Computed values

Heusler MnRu2Sn / SevenNet-0 (machine-learned potential) (remark: not the ground state) / average volume per atom 15.2 Å^3/atom
Y2ScNiZn2 in P2/m / r2SCAN+rVV10 / average volume per atom 19.9 Å^3/atom
Nb2Mn2Ni2AlGa in P-4m2 / r²SCAN / average volume per atom 13.2 Å^3/atom
rock salt GaAs in Fm-3m / r²SCAN / average volume per atom 18.9 Å^3/atom; vs experiment: GaAs (F-43m): volume 22.59 Å³/atom (diffraction)
ordered Ta1.5Nb1.5Mo in R-3m / GGA-PBEsol / average volume per atom 16.9 Å^3/atom
Sr2PtH6 in Cmce / r²SCAN / average volume per atom 12.1 Å^3/atom
Co2IrCu3Al3 in Fmm2 / PET-OMat-S (machine-learned potential) / average volume per atom 12.5 Å^3/atom
TiCoNiZn in I-4m2 / GGA-PBEsol / average volume per atom 11.9 Å^3/atom